DFT results

| Formula | Space group | System | Functional | Calculated band gap Eg [eV] | measured |
|---|---|---|---|---|---|
| monoclinic potassium hydroxide | P2_1/c | - | HSE06 | 5.60 | - |
| rhombohedral BN9 | R3 | - | r2SCAN+D4 | 4.19 | - |
| orthorhombic rubidium auride | Pnma | - | HSE06 | 0.84 | - |
| KPbHS2 | R3m | - | HSE06 | 2.65 | - |
| TlBa2PbO6 | Fm-3m | - | PBEsol | 0.00 | - |
| orthorhombic Nb2Pd3Se8 | Pbam | - | HSE06 | 1.01 | - |
| rhombohedral silver tantalate | R-3c | - | HSE06 | 3.41 | - |
| monoclinic F7K2Rb | C2/m | - | r2SCAN+rVV10 | 1.32 | - |
| Li3AlCl6 | R3 | - | HSE06 | 6.56 | - |
| NaVO3 | Pm | - | r2SCAN | 1.64 | NaVO3 (C2/c): band gap 3.1 eV (powder, 295 K, diffuse reflectance) |
| rhombohedral B2CsO6Ta | R-3m | - | HSE06 | 4.57 | - |
| orthorhombic CdIn2Te2 | Cmc2_1 | - | HSE06 | 0.20 | - |
| orthorhombic CoPTi | Pnma | - | r2SCAN | 0.00 | - |
| hexagonal AsCdRb | P6_3/mmc | - | HSE06 | 0.49 | - |
| trigonal H6MgSr2 | P-3m1 | - | HSE06 | 3.73 | - |
| NaLiNb2N4 | R-3m | - | DD-r2SCANH with spin-orbit coupling | 1.85 | - |
| triclinic B3KO8W | P1 | - | DD-r2SCANH with spin-orbit coupling | 6.38 | - |
| monoclinic BiNbNiO5 | Pm | - | HSE06 | 2.82 | - |
| trigonal BiPbTl | P3m1 | - | r2SCAN+rVV10 | 0.00 | - |
| monoclinic Cl19K10Na9 | C2/m | - | r2SCAN+rVV10 | 5.63 | - |
| monoclinic AsNiP | Cc | - | r2SCAN+rVV10 | 0.63 | - |
| BeSiF6 | Imm2 | - | r2SCAN | 8.14 | - |
| hexagonal Bi3Hf5Si | P6_3/mcm | - | r2SCAN+rVV10 | 0.00 | - |
| orthorhombic LiN3Ti2 | Immm | no spin | r2SCAN | 0.79 | - |
| rhombohedral AlO2Tl | R32 | - | HSE06 | 3.47 | - |
| trigonal LiNaO2Zn | P3m1 | - | DD-r2SCANH with spin-orbit coupling | 4.99 | - |
| Ba2P2Se6 | P21/c | - | r2SCAN | 2.59 | - |
| orthorhombic bismuth bromide | Immm | - | HSE06 | 2.10 | - |
| rhombohedral Li4Sb2Zn | R3m | - | HSE06 | 0.94 | - |
| rhombohedral KLaTe2 | R-3m | start: r²SCAN | GW (G₀W₀@r2SCAN) | 2.75 | - |
| trigonal F6KLiSi | P312 | - | HSE06 | 9.85 | - |
| Li2ZnGeO4 | I-4m2 | - | HSE06 | 3.76 | - |